Simulation summary

DFT (r2SCAN) gives Bi2Hf2PdRu in No. 43 a unit-cell parameter a of 9.076 Å, a unit-cell parameter b of 9.092 Å and a cell length c of 12.79 Å.
DFT (r2SCAN) predicts that Pt substituting for Ni in La2YNi in P4mm (1 in 8) has a unit-cell parameter a of 3.516 Å, a cell length c of 9.314 Å, a mean distance between the dopant and its 8 nearest neighbours of 3.037 Å and a volumetric strain based on volume per atom of 0.273 %.
DFT (r2SCAN) predicts that Ag7Au3Zn in No. 143 has a unit-cell parameter a of 5.726 Å and a cell length c of 6.960 Å.
DFT (r2SCAN) predicts that In2Ir2Sr in No. 139 has a unit-cell parameter a of 4.500 Å and a cell length c of 11.10 Å.
DFT (r2SCAN) gives a Pd_Au center in Ag3Au2La3 in No. 157 (1 in 6) a unit-cell parameter a of 7.589 Å, a cell length c of 4.069 Å, a mean distance between the dopant and its 9 nearest neighbours of 3.041 Å and a volumetric strain based on volume per atom of -0.646 %.
DFT (r2SCAN) predicts that B substituting for C (site 2 of 2) in Hf4Ti2Al3C3 in C2/c (1 in 6) has a unit-cell parameter a of 9.648 Å, a unit-cell parameter b of 5.571 Å, a cell length c of 14.46 Å, a mean distance between the dopant and its 6 nearest neighbours of 2.260 Å and a volumetric strain based on volume per atom of 1.209 %.
DFT (r2SCAN) predicts that Hf substituting for Nb in LiNbCoAl in F-43m (1 in 16) has a unit-cell parameter a of 5.926 Å, a mean distance between the dopant and its 8 nearest neighbours of 2.609 Å and a volumetric strain based on volume per atom of 0.371 %.
DFT (r2SCAN) predicts that a Pt_Cu center in CuTi5 in No. 65 (1 in 6) has a unit-cell parameter a of 3.999 Å, a unit-cell parameter b of 12.11 Å, a cell length c of 4.028 Å, a mean distance between the dopant and its 12 nearest neighbours of 2.839 Å and a volumetric strain based on volume per atom of 0.546 %.
DFT (r2SCAN) predicts that Cu9In2Mg in No. 12 has a unit-cell parameter a of 8.543 Å, a unit-cell parameter b of 4.932 Å and a cell length c of 8.530 Å.
DFT (r2SCAN) gives BaSb2Zn2 in No. 139 a unit-cell parameter a of 4.359 Å and a cell length c of 14.59 Å.
DFT (r2SCAN) predicts that As substituting for Se (site 2 of 2) in Zn6SSe2Te3 in P3m1 (25% As) has a unit-cell parameter a of 4.117 Å, a cell length c of 20.39 Å, a mean distance between the dopant and its 4 nearest neighbours of 2.474 Å and a volumetric strain based on volume per atom of -0.392 %.
DFT (r2SCAN) gives SrHOBr in P63mc a unit-cell parameter a of 4.194 Å and a cell length c of 10.59 Å.
DFT (r2SCAN) predicts that Ge2SSe2Sn in No. 156 has a unit-cell parameter a of 3.951 Å and a cell length c of 21.56 Å.
hybrid DFT (HSE06) predicts that Cd2HgSSe2 in No. 119 has a unit-cell parameter a of 4.298 Å, a cell length c of 18.20 Å, a crystallographic density Dx of 6.079 g cm⁻³, an average nearest-neighbor distance of 2.615 Å and a shortest interatomic contact of 2.573 Å.
r²SCAN+D3(BJ) gives S substituting for I (next to 1 Li and 2 Sc) in LiScI4 in C2/m (1 in 24) a unit-cell parameter a of 15.48 Å, a unit-cell parameter b of 4.065 Å, a cell length c of 7.249 Å, a mean distance between the dopant and its 3 nearest neighbours of 2.427 Å and a volumetric strain based on volume per atom of -1.524 %.
r²SCAN+D3(BJ) predicts that a Se_Te center (site 2 of 5) in ordered PtS0.75Te1.25 in No. 156 (1 in 20) has a unit-cell parameter a of 3.868 Å, a cell length c of 20.44 Å, a mean distance between the dopant and its 3 nearest neighbours of 2.516 Å and a volumetric strain based on volume per atom of -0.752 %.
DFT (r2SCAN) predicts that a Lu_Pd center in δ-Al3Pd2 (1 in 12) has a unit-cell parameter a of 4.264 Å, a cell length c of 5.251 Å, a mean distance between the dopant and its 11 nearest neighbours of 2.925 Å and a volumetric strain based on volume per atom of 4.088 %.
DFT (r2SCAN) gives vanadium on the silicon site in Nb5Si3 in No. 193 (1 in 12) a unit-cell parameter a of 7.546 Å, a cell length c of 5.261 Å, a mean distance between the dopant and its 11 nearest neighbours of 2.764 Å and a volumetric strain based on volume per atom of 0.591 %.
In the lab, Tl2O (R-3m) shows a = 3.516, c = 37.84 Å (diffraction). r²SCAN+rVV10 predicts that Tl2O in R-3m has a unit-cell parameter a of 3.503 Å and a cell length c of 38.27 Å.
hybrid DFT (HSE06) gives a Te_Br center in a sheet of Br2FY (1 in 18) a unit-cell parameter a of 4.138 Å, a unit-cell parameter b of 4.318 Å, a vertical distance between the top and bottom atoms of 4.264 Å, a mean distance between the dopant and its 2 nearest neighbours of 3.104 Å and a per-atom area change ΔA/A0 of 0.335 %.
DFT-PBEsol predicts that a Ni_Co center (site 2 of 2) in Co4MoPt2Ta in No. 38 (1 in 16) (remark: doubtful: the cells may be in different spin or electronic states, so their differences needn't come from the stated change) has a unit-cell parameter a of 4.205 Å, a unit-cell parameter b of 5.382 Å, a cell length c of 8.961 Å, a mean distance between the dopant and its 12 nearest neighbours of 2.612 Å and a volumetric strain based on volume per atom of 0.287 %.
DFT (r2SCAN) gives a Zr_Ta center in A15 AuTa3 in No. 223 (1 in 24) a unit-cell parameter a of 5.222 Å, a mean distance between the dopant and its 14 nearest neighbours of 3.064 Å and a volumetric strain based on volume per atom of 0.655 %.
r²SCAN+D3(BJ) predicts that At2Cd in No. 166 has a unit-cell parameter a of 4.362 Å and a cell length c of 42.57 Å.
DFT (r2SCAN) predicts that Sc2Pt4Zn3 in C2/m has a unit-cell parameter a of 8.593 Å, a unit-cell parameter b of 4.100 Å, a cell length c of 8.280 Å, a crystallographic density Dx of 12.62 g cm⁻³, an average nearest-neighbor distance of 2.666 Å and a conventional unit cell angle β of 105.9 °.